S (R-3): theory against experiment

Density. Calculations give 2.34 g/cm³ with optB86b-vdW, 2.33 g/cm³ with rev-vdW-DF2, 2.38 g/cm³ with HSE06+D3, 2.304 g/cm³ with r²SCAN+D3(BJ), 2.26 g/cm³ with r²SCAN+D4 and 2.3 g/cm³ with r²SCAN+rVV10. In the lab it is 2.14 g/cm³ (epsilon rhombohedral (S6 rings)).

Volume. Calculations give 22.52 Å³/atom with rev-vdW-DF2, 23.11 Å³/atom with r²SCAN+D3(BJ), 19.98 Å³/atom with PET-OMAD-S+D3(BJ) (machine-learned potential), 20.3 Å³/atom with DFT-LDA, 23.11 Å³/atom with r²SCAN+rVV10, 22.76 Å³/atom with optB86b-vdW, 22.38 Å³/atom with HSE06+D3 and 23.57 Å³/atom with r²SCAN+D4. Experiment gives 24.10 Å³/atom (diffraction) and 23.56 Å³/atom (183 K, diffraction).

Lattice constant c. Calculations give 4.18 Å with r²SCAN+D3(BJ). Experiment gives 4.28 Å, 4.225 Å (183 K, diffraction) and 4.27 Å (rhombohedral).

Lattice constant a. Calculations give 10.72 Å with r²SCAN+D3(BJ). In the lab it is 10.818 Å.